Comparing methods with experiment: volume

AuS3O9F3 (P21/c)
- lab: 15.06 Å³/atom (diffraction)
- calculated, HSE06+D3: 14.76 Å³/atom
- calculated, r2SCAN+rVV10: 14.2 Å³/atom

C6H8Cl2CuN4 (P-1)
- lab: 10.61 Å³/atom (100 K, diffraction)
- calculated, r2SCAN+rVV10: 10.35 Å³/atom

CaCu5-type LaCo5
- lab: 14.96 Å³/atom (diffraction)
- calculated, GGA-PBE: 14.5 Å³/atom
- calculated, revTPSS: 13.93 Å³/atom
- calculated, PW91: 14.52 Å³/atom
- calculated, LAK: 15.92 Å³/atom
- calculated, SevenNet-l3i5 (machine-learned potential): 14.55 Å³/atom
- calculated, PET-OMat-S (machine-learned potential): 14.48 Å³/atom
- calculated, GGA-PBEsol: 13.76 Å³/atom
- calculated, r²SCAN: 14.67 Å³/atom

Ni(N2H5)2(SO4)2 (P-1)
- lab: 8.51 Å³/atom (293 K, diffraction)
- calculated, r2SCAN+rVV10: 8.26 Å³/atom
- calculated, r2SCAN+U+rVV10: 8.28 Å³/atom

C12H22N4 (P-1)
- lab: 8.26 Å³/atom (diffraction)
- calculated, r2SCAN+rVV10: 7.54 Å³/atom

NiCd (Fd-3m)
- lab: 15.41 Å³/atom (293 K, diffraction)
- calculated, r²SCAN: 15.23 Å³/atom

moctezumite (PbUTe2O8)
- lab: 15.80 Å³/atom (diffraction)
- calculated, r2SCAN+rVV10: 15.38 Å³/atom

Sr2InTaO6 (Fm-3m)
- lab: 13.84 Å³/atom (diffraction)
- calculated, GGA-PBEsol: 13.56 Å³/atom
- calculated, MACE-MPA-0 (machine-learned potential): 14.12 Å³/atom
- calculated, r²SCAN: 13.65 Å³/atom
- calculated, DFT-LDA: 13.18 Å³/atom
- calculated, HSE: 13.61 Å³/atom
- calculated, AM05: 13.67 Å³/atom
- calculated, SevenNet-0+D3(BJ) (machine-learned potential): 13.85 Å³/atom
- calculated, GGA-PBE: 14.04 Å³/atom

C2H10Cl2N2 (P21/c)
- lab: 9.33 Å³/atom (100 K, diffraction)
- calculated, r2SCAN+rVV10: 9.13 Å³/atom

C4H12BN (P-1)
- lab: 7.75 Å³/atom (173 K, diffraction)
- calculated, r2SCAN+rVV10: 7.17 Å³/atom

C7H9NO6S (P-1)
- lab: 9.66 Å³/atom (293 K, diffraction)
- calculated, r2SCAN+D3(BJ): 9.239 Å³/atom
- calculated, SevenNet-l3i5+D3(BJ) (machine-learned potential): 9.077 Å³/atom
- calculated, r2SCAN+rVV10: 9.17 Å³/atom
- calculated, rVV10: 9.428 Å³/atom

HoCuW2O8 (P2/c)
- lab: 12.17 Å³/atom (diffraction)
- calculated, r²SCAN: 12.05 Å³/atom

Cs2HgB9Se9 (P-1)
- lab: 24.61 Å³/atom (diffraction)
- calculated, r²SCAN: 25.93 Å³/atom

KBC9N3F5 (P21/c)
- lab: 14.65 Å³/atom (123 K, diffraction)
- calculated, r²SCAN: 14.81 Å³/atom

PdAu2F8 (P21/c)
- lab: 14.45 Å³/atom (diffraction)
- calculated, r²SCAN: 14.36 Å³/atom

Ca3MgSi2O8 (C2/c)
- lab: 11.76 Å³/atom (293 K, diffraction)
- calculated, HSE: 11.78 Å³/atom
- calculated, r²SCAN: 11.72 Å³/atom